Task: estimate the DFT (PBEsol) result for Ca1 Cd2 Sb2 (space group P$\bar{3}$m1).
Answer: ΔH$_f$ -0.5 eV atom⁻¹

Q: What does DFT (PBEsol) give for Mn1 Pd7 (space group Fm$\bar{3}$m) (remark: not the ground state; doubtful: two programs disagree under PBEsol)?
A: The total magnetic moment per atom is 0.7 Bohr magnetons per atom.

Task: estimate the DFT (PBEsol) result for zinc blende MgS.
Answer: atomic volume 23 Å³/atom
In the lab, MgS (Fm-3m) shows a volume of 17.61 Å³/atom (diffraction).

Task: estimate the DFT (r2SCAN) result for HfZrN2O (space group I4mm) (at 3 GPa) (remark: doubtful).
Answer: κ$_L$ perpendicular to c at room temperature 24.06 W/m-K and lattice thermal conductivity κ$_L$ along c at room temperature 10.13 W/m-K

Q: What does DFT (r2SCAN) give for Mo1 N1 (space group P6$_3$/mmc) (-1.2% biaxial strain in the (10-10) plane)?
A: The lowest optical phonon frequency at Γ (imaginary shown as negative) is 117.0 cm-1.

Task: estimate the DFT (PBEsol) result for La3Y3Bi3Te2Se (space group Cm) (at 1 GPa) (remark: without LO-TO splitting).
Answer: highest Γ-point phonon frequency 168 cm-1

Task: estimate the hybrid DFT (HSE06) result for Bi1 La1 O2 S1 (space group P2$_1$/m).
Answer: highest Γ-point phonon frequency of the simulation cell 470.6 cm-1

Task: estimate the PET-MAD-S 1.6 (machine-learned potential) result for AgCu5 (space group P4/mmm) (at 10 GPa) (remark: without LO-TO splitting).
Answer: highest Γ-point phonon frequency 276 cm-1

Task: estimate the vdW-DF3-opt1 result for Au1 Co1 Cu1 Sn1 (space group P3m1) (at 5 GPa).
Answer: density of states within about 0.2 eV of the Fermi energy 0.609 states/eV per atom and average band velocity magnitude at E$_F$ 3.649 10⁵ m/s

Q: What does rVV10 give for IO2F (space group Cc) (+3% biaxial strain in the (010) plane)?
A: The calculated direct band gap is 2.486 eV.

Q: What does LDA+SOC give for TaPdS2 (space group P-6m2)?
A: The calculated VBM–CBM gap is 0.0 eV.

Q: What does rVV10 give for Mo1 Nb1 Se1 Te3 (space group P3m1)?
A: The elastic tensor component C$_{33}$ is 46.00 GPa, the elastic tensor component C$_{44}$ is 10.54 GPa, the max. atomic spin moment m$_s$ is 0.348 μ_B and the Voigt-Reuss-Hill Poisson ratio ν$_{VRH}$ is 0.265.

Task: estimate the PET-MAD-S 1.6 (machine-learned potential) result for RuAsSe (space group P21/c) (on the lattice of FeAsSe) (remark: without LO-TO splitting).
Answer: highest Γ-point phonon frequency 360 cm-1

Task: estimate the DFT (PBEsol) result for hexagonal La$_2$O$_3$ (-1.5% uniaxial strain along [1-100]).
Answer: lowest optical phonon frequency at Γ (imaginary shown as negative) 103.3 cm-1, average high-frequency dielectric constant 4.882 and n$_{avg}$ (long-wavelength limit, mean over directions) 2.210
When unstrained La2O3 (P-3m1) is measured, the electronic permittivity is 4 (from refractive index squared) and the refractive index is 2.03 (at 589 nm).

Q: What does DFT (r2SCAN) give for Cr1 V3 (space group Immm) (remark: without LO-TO splitting)?
A: The highest Γ-point phonon frequency is 300 cm-1.

Q: What does DFT (PBEsol) give for Al1 O3 Y1 (space group P6$_3$cm)?
A: The elastic tensor component C$_{44}$ is 126.6 GPa, the highest Γ-point phonon frequency of the simulation cell is 836.8 cm-1, the Voigt-Reuss-Hill Poisson ratio ν$_{VRH}$ is 0.283, the longitudinal acoustic velocity (polycrystalline average) is 7.934 km/s, the polycrystalline transverse sound velocity is 4.362 km/s and the Debye temperature (elastic) is 639.8 K.
When Al1 O3 Y1 (Pnma) is measured, the longitudinal speed of sound is 8.13 km/s (at room temperature, from the elastic moduli and density). When Al1 O3 Y1 (perovskite structure, Pnma) is measured, the transverse speed of sound is 4.57 km/s (polycrystal).

Q: What does DFT (LDA) give for B1 Se1 (space group P$\bar{3}$m1) (on the lattice of BS)?
A: The calculated VBM–CBM gap is 1.8 eV.

Task: estimate the HSE12s result for In (space group Im-3m).
Answer: calculated VBM–CBM gap 0.0 eV
Experiment gives In (phase not stated) a band gap of 0 eV (a metal, no gap).

Q: What does DFT (PBEsol) give for Hg1 Si1 Sr1 (space group P6$_3$/mmc) (+1.6% uniaxial strain along [0001]) (remark: doubtful: the k-mesh, or the interpolation on it, may be too coarse)?
A: The applied uniaxial stress (σ > 0 for tension) is 0.662 GPa.

Task: estimate the DFT (PBEsol) result for Cu1 S1 (space group P6$_3$mc).
Answer: lowest optical phonon frequency at Γ (imaginary shown as negative) 24.44 cm-1

Task: estimate the DFT (r2SCAN) result for Mo1 S3 Se1 Sn1 (space group C2/m).
Answer: atomic volume 23 Å³/atom

Q: What does HSE06+D3(BJ) give for tungstenite (WS$_2$) (space group P6$_3$/mmc) (+1.2% shear strain between [0001] and [11-20])?
A: The calculated VBM–CBM gap is 1.6 eV.
Measurements on unstrained WS2 (2H, P63/mmc) find a band gap of 1.35 eV.

Q: What does r2SCAN+rVV10 give for L12 Ni$_3$Co (+2.4% biaxial strain in the (001) plane) (remark: doubtful: the cells may be in different spin or electronic states, so their differences needn't come from the stated change)?
A: The atomic volume is 11 Å³/atom.

Q: What does TPSS give for ordered Sr$_{0.5}$Ca$_{0.5}$Ag (space group P4/mmm) (remark: doubtful: the k-mesh, or the interpolation on it, may be too coarse)?
A: The average band velocity magnitude at E$_F$ is 5.033 10⁵ m/s.

Task: estimate the AM05 result for BaCdSnO4 (space group Pmc21).
Answer: m$_e$* 0.30 m0

Q: What does DFT (LDA) give for Ga1 Sb1 Si1 (space group P$\bar{3}$m1)?
A: The lowest optical phonon frequency at Γ (imaginary shown as negative) is 39.74 cm-1.

Q: What does DFT (PBEsol) give for Cd1 Li1 Na1 O2 (space group P3m1) (+3% biaxial strain in the (11-20) plane)?
A: The lowest optical phonon frequency at Γ (imaginary shown as negative) is 111.8 cm-1.

Task: estimate the PET-OMat-S (machine-learned potential) result for TaIr2Ga (space group I4/mmm).
Answer: ΔH$_f$ -0.6 eV atom⁻¹

Q: What does HSE12s give for Al2 In3 Sb1 Te6 (space group C2/m)?
A: The calculated VBM–CBM gap is 0.0 eV.

Q: What does MACE-MPA-0 (machine-learned potential) give for Cu8 Ru1 (space group I4/mmm)?
A: The elastic tensor component C$_{44}$ is 88.76 GPa, the Voigt-Reuss-Hill Poisson ratio ν$_{VRH}$ is 0.339, the longitudinal acoustic velocity (polycrystalline average) is 4.847 km/s, the polycrystalline transverse sound velocity is 2.394 km/s and the Debye temperature (elastic) is 346.6 K.

Task: estimate the SG4 result for BaGa4Si3 (space group P4/mmm).
Answer: ΔH$_f$ -0.2 eV atom⁻¹

Task: estimate the Stillinger-Weber (force field) result for Cd4 Hg2 S1 Te5 (space group P3m1).
Answer: atomic volume 32 Å³/atom